DFT results

| crystal | symmetry | system | observed | theory | result |
|---|---|---|---|---|---|
| tetragonal Ag₂GaBO₄ | #82 | -0.75% equibiaxial strain in (001) | - | MACE-MPA-0+D3(BJ) (machine-learned potential) | lowest optical phonon at the zone centre (negative if imaginary) 64.32 cm⁻¹ |
| trigonal TiSnTaSe₆ | #156 | +2% equibiaxial strain in (10-10) | - | rVV10 | lowest optical phonon at the zone centre (negative if imaginary) 15.44 cm⁻¹ |
| tetragonal Zr₂RuZn₂ | #139 | - | - | PBEsol | lowest optical phonon at the zone centre (negative if imaginary) 64.53 cm⁻¹ |
| NbAsP | C2/m | +3.6% shear strain between [001] and [010] | - | r²SCAN | lowest optical phonon at the zone centre (negative if imaginary) 143.0 cm⁻¹ |
| Sr3Al2O6 | I4/mmm | - | - | PET-OMAD-S+D3(BJ) (machine-learned potential) | lowest optical phonon at the zone centre (negative if imaginary) 98.62 cm⁻¹; mean lattice thermal conductivity at 300 K 8.969 W/(m K); lattice thermal conductivity across the c axis at 300 K 10.37 W/(m K); lattice thermal conductivity along the c axis at 300 K 6.175 W/(m K); mean lattice thermal conductivity at 300 K with a single isotope of each element 8.999 W/(m K) |
| SnGe | Pmna | +2% uniaxial strain along [010] | - | r²SCAN | lowest optical phonon at the zone centre (negative if imaginary) 39.34 cm⁻¹ |
| tetragonal HfPdAl₂ | #123 | - | - | rev-vdW-DF2 | lowest optical phonon at the zone centre (negative if imaginary) 107.6 cm⁻¹ |
| tetragonal ZnFeSb | #129 | lattice fixed to that of CuFeSb | - | PBEsol | lowest optical phonon at the zone centre (negative if imaginary) 106.3 cm⁻¹ |
| MgGaAlSeS2Te | P1 | - | - | r²SCAN | lowest optical phonon at the zone centre (negative if imaginary) 74.96 cm⁻¹; mean electronic relative permittivity 5.368; long-wavelength refractive index (mean over directions) 2.317 |
| orthorhombic GaAl₄SbAs₄ | #44 | pressure: 6 GPa | - | GFN1-xTB (tight binding) | lowest optical phonon at the zone centre (negative if imaginary) -42.91 cm⁻¹ |
| tetragonal CaZr₂Ni₂ | #139 | lattice fixed to that of CaZr₂Ir₂ | - | r²SCAN | lowest optical phonon at the zone centre (negative if imaginary) 95.31 cm⁻¹ |
| trigonal SnTi₃CGe₃ | #156 | - | - | PBEsol | lowest optical phonon at the zone centre (negative if imaginary) -89.75 cm⁻¹ |
| orthorhombic SbO₂At | #63 | - | - | r2SCAN+D3(BJ) | lowest optical phonon at the zone centre (negative if imaginary) -31.50 cm⁻¹ |
| orthorhombic LaScO₃ | - | -1.2% [010] uniaxial strain | LaScO3 (Pnma): refractive index = 2.15 (film, ellipsometry at 400 nm) | r2SCAN+D3(BJ)-ATM | lowest optical phonon at the zone centre (negative if imaginary) 92.52 cm⁻¹; mean electronic relative permittivity 4.638; long-wavelength refractive index (mean over directions) 2.154 |
| rhombohedral Be₃CdS₃Se | #160 | - | - | PBEsol | lowest optical phonon at the zone centre (negative if imaginary) 44.38 cm⁻¹ |
| trigonal GeBi₄Te₇ | #164 | -1% equibiaxial strain in (0001) | - | rVV10 | lowest optical phonon at the zone centre (negative if imaginary) 14.28 cm⁻¹ |
| trigonal Sr₂H₃Br | #164 | lattice fixed to that of Ba₂H₃Br | - | PET-OMat-S (machine-learned potential) | lowest optical phonon at the zone centre (negative if imaginary) 34.52 cm⁻¹ |
| B20 CoSi | - | -2.4% [110] uniaxial strain | - | r²SCAN | lowest optical phonon at the zone centre (negative if imaginary) 209.4 cm⁻¹ |
| Cu2Bi2O2SSe | P4mm | - | - | rVV10 | lowest optical phonon at the zone centre (negative if imaginary) 42.41 cm⁻¹ |
| tetragonal Y₂LuGaO | #123 | pressure: 15 GPa | - | MACE-MPA-0 (machine-learned potential) | lowest optical phonon at the zone centre (negative if imaginary) 91.91 cm⁻¹ |
| tetragonal Sc₄TiN₄ | #87 | - | - | PBEsol | lowest optical phonon at the zone centre (negative if imaginary) 244.5 cm⁻¹; resistivity from phonons at 300 K (in the basal plane) 21.71 μΩ cm; resistivity from phonons at 300 K (along c) 35.45 μΩ cm; electron-phonon coupling constant λ 0.244; electrons' mean free path at 300 K 8.683 nm |
| rhombohedral PbB₂SnO₆ | #148 | +2% [0001] uniaxial strain | - | PBEsol | lowest optical phonon at the zone centre (negative if imaginary) 81.39 cm⁻¹; mean electronic relative permittivity 4.028; long-wavelength refractive index (mean over directions) 2.007; birefringence (extraordinary less ordinary index) -0.088 |
| rhombohedral BaPdAlIn | #160 | lattice fixed to that of BaPdZnIn | - | PET-MAD-S 1.6 (machine-learned potential) | lowest optical phonon at the zone centre (negative if imaginary) 77.11 cm⁻¹ |
| monoclinic Na₂HgSiS₃Se | #8 | - | - | PBEsol | lowest optical phonon at the zone centre (negative if imaginary) 47.41 cm⁻¹; mean electronic relative permittivity 5.808; long-wavelength refractive index (mean over directions) 2.410 |